Simulation summary

Q: What does r2SCAN+rVV10 give for the (010) surface of MgC20N2F28 (space group P-1)?
A: The surface energy is 0.15 J/m².

Task: estimate the r2SCAN result for ordered Cd₀.₅Zn₀.₅Se (space group I-42d, No. 122).
Answer: bulk modulus 58 GPa

Task: estimate the r2SCAN+rVV10 result for lanthanum copper selenide (LaCuSe₂) (space group P2₁/c, No. 14).
Answer: volume 23.0 Å³ per atom
Measurements on it find a volume of 23.06 Å³/atom (diffraction).

Task: estimate the r2SCAN+rVV10 result for Y₂CSe (space group R-3m, No. 166).
Answer: density 5.57 g/cm³, energy above competing phases -50 meV/atom, cohesive energy 6.21 eV/atom and states at Fermi level 0.01 per eV per atom

Q: What does r2SCAN+rVV10 give for silver sulfide (AgS₂) (space group Pa-3, No. 205)?
A: The bulk modulus is 71 GPa.

Q: What does HSE06 give for silver magnesium gallium telluride (AgMg₂GaTe₄) (space group I-4, No. 82)?
A: The energy of formation is -0.71 eV per atom.

Q: What does r2SCAN+rVV10 give for C2ONSF (space group Pca21)?
A: The bulk modulus is 11 GPa.

Task: estimate the r2SCAN result for intermetallic PuNi₂Ga (space group P6₃/mmc, No. 194).
Answer: energy of formation -0.40 eV per atom

Task: estimate the r2SCAN, against HSE06's band edges result for Cu at the Mg position (Cu_{Mg}) in rocksalt MgS (space group Fm-3m, No. 225).
Answer: defect's donor level, below the conduction-band bottom 3.09 eV, defect's acceptor level, above the valence-band top 1.56 eV, peak of the defect's emission 1.58 eV and defect's classical barrier to capture 0.93 eV

Task: estimate the r2SCAN+U result for a neutral vacancy on the Mn sublattice (V_{Mn}) in rubidium manganese fluoride (Rb₂MnF₄) (space group I4/mmm, No. 139) (Mn-rich).
Answer: defect formation energy 4.74 eV

Task: estimate the r2SCAN result for MgGa2GeN4 (space group Pmn21).
Answer: volume 11.5 Å³ per atom

Q: What does r2SCAN+rVV10 give for lead copper telluride (PbCu₂Te₃) (space group Imm2, No. 44)?
A: The energy of formation is -0.11 eV per atom.

Q: What does r2SCANh give for Zn₁₆Ti₇GeO₃₂ (space group C2/m, No. 12)?
A: The volume is 10.7 Å³ per atom.

Q: What does r2SCAN+rVV10 give for Ba3Bi2O (space group Pbam)?
A: The net moment is 0.00 μB per atom.

Q: What does r2SCAN give for the (100) surface of Sr5Ca3Si4 (space group Pm)?
A: The surface energy is 0.63 J/m².

Task: estimate the r2SCAN+rVV10 result for Sn₂SiSe₆ (space group Ibam, No. 72).
Answer: net moment 0.00 μB per atom